[DFT-PBEsol] PmPo (Fm-3m): DOS within ~0.2 eV of EF = 0.610 states/eV per atom, avg. Fermi velocity vF = 7.724 10⁵ m/s
[DFT (r2SCAN)] Al3CuAg2 (P4/mmm), on the lattice of Rh2CuAl3: DOS within ~0.2 eV of EF = 0.251 states/eV per atom, c11 = 174.0 GPa, c12 = 246.3 GPa, c13 = 221.9 GPa, c33 = 192.0 GPa, c44 = 67.54 GPa
[MACE-MPA-0 (machine-learned potential)] Ni5Pt2Ru2 (C2/m): volume per atom = 12.8 Å^3/atom
[DFT (LDA)] MnCuRbTe2 (I-4m2), +2.4% uniaxial strain along [001]: net spin moment = 1.00 μB/atom
[PET-OMat-S (machine-learned potential)] TiZr3Se8 (Imm2): maximum phonon frequency at Γ (simulation cell) = 264.1 cm^-1, energy relative to the Cmmm ordering = 0.390 meV per atom
[RPA@r²SCAN] Ga3SiCP2N (Pm): ΔHf = -0.26 eV per atom
[rigid-ion Morse (force field)] low cristobalite (SiO2): volume per atom = 13.3 Å^3/atom; vs expt.: volume 14.27 Å³/atom (diffraction)
[PET-OMat-S (machine-learned potential)] In2Ni2Na (C2/m): volume per atom = 20.3 Å^3/atom
[HSE06+D3] TeAsI (C2/m): theoretical electronic band gap = 0.92 eV
[r²SCAN+D3(BJ)] Kr (Im-3m), at 2 GPa (remark: doubtful): mh* (harmonic average over directions) = 1.369 m_e
[hybrid DFT (HSE06)] Na4TeO5 (I4), +1% biaxial strain in the (110) plane: theoretical Eg (direct) = 3.769 eV, energy relative to the unstrained structure = 0.762 meV per atom, mean in-plane stress (negative in compression) = 0.916 GPa
[DFT (r2SCAN)] TaLiS3 (Pnma), +2% biaxial strain in the (010) plane: theoretical Eg (direct) = 1.033 eV